Computed values

CrAsS2 [C2/m], on the lattice of CrSbS2 / HSE06 hybrid DFT / calculated bandgap: 0.00 eV
Ti8Pt [I4/mmm] / DFT (PBEsol) / atomic volume: 16.1 Å^3/atom
PdCo3 [P-6m2] / MACE-MPA-0 (machine-learned potential) / enthalpy of formation: 0.08 eV atom⁻¹
Nb2WHfO8 [Cmmm] / SevenNet-0 (machine-learned potential) (remark: doubtful: it relaxed to a cell whose proportions differ from the given one's by over 8%) / atomic volume: 12.6 Å^3/atom
CSi7 [I-42m] / HSE06@PBE / calculated direct gap E_g,dir: 0.968 eV
β-Li3PO4 [Pmn21], -1% uniaxial strain along [100] / DFT (PBEsol) (remark: without LO-TO splitting) / maximum zone-center phonon frequency (no LO-TO splitting): 1024 cm^-1 [lab value: unstrained Li3PO4 (Pmn21): highest zone-centre phonon 1093 cm⁻¹ (powder, infrared absorption)]
Ba2AuN [Cmcm], +2% biaxial strain in the (001) plane / MACE-MPA-0 (machine-learned potential) / atomic volume: 29.3 Å^3/atom
CBr4N2S3 [Pna21] / r2SCAN+D3(BJ) (remark: doubtful) / electron band mass: 5.99 m_e
Pd2PtAuZn [Cmcm] / r2SCAN+SOC / calculated bandgap: 0.00 eV
IrMn3Ag2 [Pm], -3% biaxial strain in the (001) plane, other dimensions held / DFT (PBEsol) / average nearest-neighbor distance ⟨d_NN⟩: 2.582 Å / minimum first-shell distance around Ir: 2.554 Å / longest Ir–neighbour distance in the first coordination sphere: 2.874 Å
Zn4O3S [I-42m], -0.8% uniaxial strain along [110] / DFT (PBEsol) / orientationally averaged effective hole mass (harmonic average): 0.431 m_e / E_strain: 0.302 meV/atom / stress along the uniaxial loading direction (positive for tension): -0.835 GPa
Pb6SnSTe6 [R3m] / PET-OMAD-S (machine-learned potential) / elastic constant C44: 41.69 GPa / Poisson's ratio from the Hill-averaged bulk and shear moduli: 0.286 / polycrystalline P-wave velocity: 2.944 km s⁻¹ / transverse wave speed c_T in a polycrystalline solid: 1.612 km s⁻¹ / Debye temperature from elastic wave velocities: 168.7 K
Ta2W3 [R-3m], -4.5% uniaxial strain along [0001] / MACE-MPA-0 (machine-learned potential) / atomic volume: 16.6 Å^3/atom
InGa4As3Sb2 [Imm2] / DFT (PBEsol) / enthalpy of formation: -0.18 eV atom⁻¹
AgAlS2O8 [C2/m] / r2SCAN meta-GGA (remark: doubtful) / orientationally averaged effective hole mass (harmonic average): 3.794 m_e
ScBi2Sb [Cmc21] / HSE06 hybrid DFT / Debye temperature from elastic wave velocities: 191.6 K